With MACE-MPA-0 (machine-learned potential), we obtain for In2ZnSiO6 in I4/m an atomic volume of 10.8 Å^3/atom.
Calculations on NbTiSi2 in Immm ((001)-plane biaxial strain: +1%) with DFT-PBE yield an average DOS within approximately ±0.2 eV of the Fermi level of 0.479 states/eV per atom, a mean carrier speed at the Fermi energy of 5.340 10⁵ m/s, an E_strain of 1.697 meV/atom and a mean in-plane stress (negative in compression) of 1.764 GPa.
Calculations on Mo2NbTa2C5 in I4/mmm ((001)-plane biaxial strain: -3%) with DFT-PBE yield an a-axis lattice constant of 3.039 Å, a unit-cell parameter c of 22.56 Å, a density ρ of 11.27 g/cm3, an average nearest-neighbor distance of 2.150 Å, a minimum first-shell coordination distance d_min of Mo of 2.149 Å and a longest Mo–neighbour distance in the first coordination sphere of 2.278 Å.
Calculations on In3SbSe3Te3 in Pm with PBE+rVV10L yield a calculated electronic band gap of 0.00 eV.
Calculations on a 2D sheet of VHfSe4 (ε = +1% along the shortest lattice translation, zero transverse strain) with DFT-PBEsol yield an average DOS within approximately ±0.2 eV of the Fermi level of 0.474 states/eV per atom, a spin polarization near the Fermi level of 76.88 %, a largest local spin magnetic moment μ_spin of 1.140 μB, an E_strain of 0.693 meV/atom and a uniaxial stress (tension positive) of 0.667 N/m.
Calculations on AuPd in R-3m ((0001)-plane biaxial strain: +1.6%) with DFT-PBEsol yield an atomic volume of 16.0 Å^3/atom.
Calculations on AuSbTe2 in R3m with DFT-PBEsol yield a calculated electronic band gap of 0.00 eV.
With PBE+D3(BJ), we obtain for AlGa3P4 in Pmm2 (-3% strain applied along the [001] axis) a calculated electronic band gap of 1.33 eV.
When SiC (R3m) is measured, the volume is 10.37 Å³/atom (24-layer polytype, diffraction). Calculations on 24R-SiC in R3m with SevenNet-0+D3(BJ) (machine-learned potential) yield an atomic volume of 10.3 Å^3/atom.
With PBE0@PBE, we obtain for In2SeS in P-6m2 a calculated electronic band gap of 1.93 eV.
With GFN1-xTB (tight binding), we obtain for Si3CGe2 in P3m1 ((0001)-plane biaxial strain: -3%) an atomic volume of 18.1 Å^3/atom.
Calculations on Sc3AlN4 in P4/mmm with DFT-PBEsol yield a lowest zone-centre optic mode frequency (negative when imaginary) of 98.88 cm^-1.